Computed values

| crystal | space group | case | observed | method | remark | result |
|---|---|---|---|---|---|---|
| hexagonal TiS (titanium monosulfide) | P63/mmc | uniaxial strain ∥ [0001]: -0.8% | unstrained TiS (P63/mmc): volume 15.18 Å³/atom (diffraction) | DFT (PBEsol) | - | volume per atom 14 A^3/atom |
| orthorhombic ordered W0.5Mo0.5Si2 | Cmme | -2% (010) biaxial strain | - | optB88-vdW | - | N(E) within ~0.4 eV of EF 0.136 states/eV per atom; energy relative to the unstrained structure 16.80 meV per atom; mean in-plane stress (negative in compression) -9.993 GPa |
| K3Na2Cl5 | Immm | +1% uniaxial strain along [010] | - | DFT (PBEsol) | - | energy relative to the unstrained structure 0.097 meV per atom; uniaxial stress (tension positive) 0.425 GPa |
| BiSbSTe2 | - | two-dimensional crystal | - | SevenNet-l3i5+D3(BJ) (machine-learned potential) | without LO-TO splitting | maximum zone-center phonon frequency (no LO-TO splitting) 246 cm-1 |
| monoclinic ordered NiSi0.25Ge0.75 | P21/m | +1.6% (010) biaxial strain | - | PET-OMat-S (machine-learned potential) | - | volume per atom 13 A^3/atom |
| tetragonal ordered RbBr0.5I0.5 | P4/mmm | same cell size and shape as Cs2BrI | - | BLYP | - | calculated minimum direct band gap 3.546 eV |
| Re4STe7 | P3m1 | - | - | LDA (VWN) | doubtful | net magnetization 0.0 μB/atom |
| trigonal Pb2Mn2Te5 | P-3m1 | - | - | DFT-LDA | doubtful: it includes the strain energy of another functional's geometry | E_f 0.0 eV atom⁻¹ |
| SrCaF4 | R-3m | - | - | DFT (PBE) | - | lowest zone-center optical phonon frequency (negative if imaginary) 116.4 cm-1 |
| orthorhombic Co2TaGe2 | Pbcm | - | - | DFT (PBE) | - | volume per atom 13 A^3/atom |
| Zr2TiC3 | P-3m1 | - | - | DFT (PBE) | - | product of resistivity and electron mean free path along the c direction 25.64 10⁻¹⁶ Ω m² |
| spinel ZnGa2O4 | Fd-3m | - | a = 8.338 Å (Rietveld refinement of powder diffraction), density 6.17 g/cm³ (spinel, single crystal) | DFT (PBEsol) | - | unit-cell parameter a 8.352 Å; crystallographic density Dx 6.130 g/cm³; mean nearest-neighbor separation 1.980 Å |
| trigonal TaVCN | P3m1 | +4.5% (10-10) biaxial strain | - | DFT (PBEsol) | - | c-axis lattice parameter 5.734 Å; crystallographic density Dx 10.16 g/cm³; mean nearest-neighbor separation 2.138 Å; distance from nitrogen to the closest atom in its first coordination shell 2.122 Å; longest N–neighbour distance in the first coordination sphere 2.264 Å; strain perpendicular to the (10-10) plane -2.550 % |
| orthorhombic dinickel silicide | - | - | volume 10.87 Å³/atom (diffraction) | PET-OMat-S (machine-learned potential) | - | volume per atom 11 A^3/atom |
| YCl3 (yttrium chloride) | - | two-dimensional crystal, biaxial in-plane strain ε = +0.75% | - | HSE06@PBE | - | calculated minimum direct band gap 6.805 eV |
| monoclinic YScIn2N4 | C2 | - | - | DFT (PBE) | - | energy measured from that of the Pmm2 ordering with an unlike-pair fraction of 46% 9.199 meV per atom |
| wurtzite InSb | P63mc | +2.4% uniaxial strain along [11-20] | - | DFT (PBE) | - | energy relative to the unstrained structure 3.090 meV per atom; uniaxial stress (tension positive) 1.172 GPa |
| monoclinic ZrGeSi2O8 | C2 | - | - | r2SCAN meta-GGA | - | ⟨dNN⟩ (Zr site, 4-fold coordination) 1.959 Å |
| tetragonal CaGaN | P4/nmm | +0.8% (001) biaxial strain | - | DFT (PBE) | - | N(E) within ~0.2 eV of EF 0.147 states/eV per atom |
| perovskite potassium cobalt fluoride | Pm-3m | - | volume 13.49 Å³/atom (diffraction) | DFT (PBE) | - | volume per atom 14 A^3/atom |
| InGaAl2N4 | P3m1 | +2% biaxial strain in the (0001) plane | - | DFT (PBE) | - | volume per atom 13 A^3/atom |
| Cd2SO | P4/mmm | - | - | r2SCAN+D4 | - | calculated minimum direct band gap 1.561 eV |
| cubic CdSc2O4 | Fd-3m | - | - | SevenNet-0 (machine-learned potential) | - | E_f -2.9 eV atom⁻¹ |
| tetragonal CoGa3 | P42/mnm | uniaxial strain ∥ [001]: -1% | - | DFT (PBEsol) | - | ⟨ε⊥⟩ 0.267 % |
| orthorhombic SnSi3C2Ge2 | Pmm2 | +2.4% (001) biaxial strain | - | rSCAN | - | N(E) within ~0.2 eV of EF 0.189 states/eV per atom |
| hexagonal Mo2NbN3 | P-6 | - | - | WC | - | N(E) within ~0.2 eV of EF 0.806 states/eV per atom |
| Pt2Se3Te | P-3m1 | - | - | r2SCAN+D3(BJ) | - | E_f -0.4 eV atom⁻¹ |
| hexagonal Fe7Ru | P-6m2 | - | - | r2SCAN meta-GGA | - | unit-cell parameter a 4.957 Å; c-axis lattice parameter 3.901 Å; crystallographic density Dx 9.843 g/cm³; mean nearest-neighbor separation 2.404 Å; distance from iron to the closest atom in its first coordination shell 2.383 Å; longest Fe–neighbour distance in the first coordination sphere 2.574 Å |
| CdHgSeTe | P3m1 | - | - | r2SCAN meta-GGA | - | E_f -0.4 eV atom⁻¹ |
| monoclinic ordered W0.5Mo0.5S2 | Cm | -1.2% (100) biaxial strain | - | r2SCAN+D3(BJ) | doubtful | me* 0.58 m_e |
| trigonal HfSnSO | P3m1 | - | - | SCAN | - | calculated band-gap energy 0.0 eV |
| WTaSi2 | P-6m2 | - | - | DFT (PBE) | without LO-TO splitting | maximum zone-center phonon frequency (no LO-TO splitting) 417 cm-1 |